DFT results

compound, space group, system, theory, result, expt.
BaMn4O8(121) surface, "I4/m, No. 87", -, r²SCAN, work function Φ 4.24 eV, -
GeSe, Cc, (001) surface, r2SCAN+rVV10, surface energy 0.22 J m-2, -
AmTe, "Fm-3m, No. 225", -, r²SCAN, ΔE_f -1.72 eV per atom, -
O3-type NaFeO2, -, -, r²SCAN, B_0 127 GPa, -
TaIrSi(110) surface, "F-43m, No. 216", -, r²SCAN, work function Φ 4.40 eV, -
ZnB12N2, "R-3m, No. 166", -, r²SCAN, V/N 7.5 A^3/atom, -
Ti2BCl2, "R-3m, No. 166", -, r2SCAN+rVV10, V/N 16.1 A^3/atom, -
Cu2O, "I41/amd, No. 141", -, r²SCAN, B_0 96 GPa, "Cu2O (cuprite, simple cubic, Pn-3m): bulk modulus 112 GPa (quoted earlier experiment)"
ilmenite-type ZnSnO3, R-3, -, G0W0 with spin-orbit coupling, computed band gap 3.74 eV, "optical gap 3.7 eV (at an unstated temperature, by optical absorption)"
Sr4Ta4O13(O2), "Cm, No. 8", -, r2SCAN+rVV10, rigidity modulus 76 GPa; Young's modulus of elasticity 188 GPa, -
TaNbS3, P6322, -, r²SCAN, B_0 106 GPa, -
Hf2Zr2O, "P4/mmm, No. 123", -, r²SCAN, V/N 18.5 A^3/atom, -
Ta2Se, "P4/nmm, No. 129", -, r2SCAN+D4, density 12.79 g/cm3; density of states at the Fermi level 0.64 per eV per atom, -
CaYMgTaO6, "Pc, No. 7", -, r²SCAN, rigidity modulus 87 GPa; Young's modulus of elasticity 222 GPa, -
OsIr3Pt4Si4, "P-43m, No. 215", -, OFR2, V/N 14.9 A^3/atom, -
Zn3GeTe5, "P1, No. 1", -, r2SCAN+rVV10, magnetization M 0.00 μB/atom, -
ThTaN3, Pnma, (100) surface, GGA-PBEsol, surface energy 1.06 J m-2, -
Tl3Mg2Nb3O14, "R-3m, No. 166", -, r²SCAN, density 7.01 g/cm3; signed distance to the hull of all other phases (positive above) 100 meV per atom; atomization energy per atom 5.25 eV per atom, -
Zn2SnSiN4, "Pmn21, No. 31", -, r²SCAN, electronic contribution to the dielectric constant from r2SCAN 5.60, -
LuScO2, R-3m, (11-23) surface, r²SCAN, work function Φ 3.00 eV, -
CuMg6Ni11O18, "P-1, No. 2", -, r2SCAN+U, B_0 194 GPa, -
Ce7Ni2O16, "I41/amd, No. 141", -, r2SCAN+U, computed band gap 1.09 eV, -
K2HgTe, "Fm-3m, No. 225", -, DD-r2SCANH with spin-orbit coupling, DD-r²SCANH E_g(min. direct) − E_g(fundamental) 0.00 eV, -
MgTcSi62, "R3m, No. 160", -, r2SCANh, ΔE_f 0.05 eV per atom, -
NaGaSe2, "I-42d, No. 122", -, r2SCAN+rVV10, lowest hole effective mass in any crystal direction 0.36 mₑ; largest principal effective mass of holes 1.02 mₑ; energy separation between the VBM and the opposite-spin valence band edge 0.00 eV; energy separation between the highest and second-highest valence bands at the VBM k-point 0.60 eV, -
SrLa3Ta2V2O12, "P1, No. 1", "point defect Va(O)^{0}, O-rich chemical potentials", r²SCAN, E_form 5.76 eV, -
Ag2In8SbAs6Te3, C2, -, r²SCAN, density 5.69 g/cm3; signed distance to the hull of all other phases (positive above) 35 meV per atom; atomization energy per atom 2.90 eV per atom; density of states at the Fermi level 0.10 per eV per atom, -
Y3GeSi4, "Amm2, No. 38", -, HSE, ΔE_f -0.72 eV per atom, -
Li4OCl2, "I4/mmm, No. 139", -, r²SCAN, rigidity modulus 29 GPa; Young's modulus of elasticity 72 GPa, -
Si15O8N14, "Cmc21, No. 36", -, HSE, computed band gap 1.41 eV, -
Au5Zn, "Cmmm, No. 65", -, r²SCAN, B_0 147 GPa, -
MgCdZnS3, "Cc, No. 9", point defect P(S), "the study of a defect (r2SCAN+rVV10, against HSE06's band edges)", "energy of formation of the defect with the Fermi energy at the gap centre, in the growth limit that favours it 1.25 eV", -